DFT results

With optB86b-vdW, we obtain for 1T-tantalum(IV) sulfide an atomic volume of 19.2 Å^3/atom. Experiment gives TaS2 (Fmm2) a volume of 35.06 Å³/atom (diffraction).
With r2SCAN meta-GGA, we obtain for Mn3Al22C14 (P2/c) a calculated bandgap of 0.00 eV.